DFT results

crystal	space group	system	functional	remark	result	measured
Ba2TiSnO6	Amm2	-	PBEsol	-	lattice parameter along the a axis 8.060 Å; cell parameter along the b axis 5.790 Å; lattice parameter c 5.815 Å; volumetric mass density 6.574 g cm⁻³; mean nearest-neighbour distance 2.125 Å	-
BST 50/50	Pmm2, #25	-	vdW-DF-cx	-	atomic volume 12.3 Å3/atom	-
MnCr2Sb3	P-3m1, #164	under biaxial strain of +0.5% in the (0001) plane	SevenNet-l3i5 (machine-learned potential)	-	atomic volume 20.4 Å3/atom	-
ZnMnNa2As2	P-4m2, #115	-	SevenNet-0 (machine-learned potential)	-	K0 26 GPa	-
Ni5Lu	P6/mmm, #191	-	MACE-MPA-0 (machine-learned potential)	-	atomic volume 13.3 Å3/atom	volume = 13.39 Å³/atom (diffraction)
ZrO2	Fm-3m	on the lattice of CeO2	PBEsol	-	calculated minimum vertical band gap 3.110 eV	unstrained ZrO2 (monoclinic, P21/c): smallest direct gap = 5.3 eV (electron energy loss spectroscopy)
HgCu2SiTe4	Aem2, #39	-	PET-OMat-S+D3(BJ) (machine-learned potential)	-	vt (polycrystal) 1.701 km/s; θD^el 188.5 K	-
ordered Sn1.5Ge0.5C	P63mc, #186	-	r2SCAN	-	atomic volume 19.8 Å3/atom	-
15R-SiC	R3m	-0.5% biaxial strain in the (0001) plane	PBEsol	without LO-TO splitting	highest optical phonon frequency at Γ 928 1/cm	unstrained SiC (15R, R3m): highest zone-centre phonon = 965 cm⁻¹ (Raman)
ordered In0.5Ga0.5S	P-6m2, #187	under biaxial strain of +1.5% in the (0001) plane	PBE+D3(BJ)	-	calculated electronic band gap 0.76 eV	-
Co3FeY2B4	C222, #21	uniaxial strain ε = +3.6% along [001]	r2SCAN	-	near-Fermi-level density of states (DOS, window half-width ≈ 0.2 eV) 0.347 states/eV per atom; strain energy 15.77 meV atom⁻¹; stress along the uniaxial loading direction (positive for tension) 11.69 GPa	-
KNaZn2F6	Fm-3m	at 3 GPa	PET-OMAD-S (machine-learned potential)	-	atomic volume 12.6 Å3/atom	-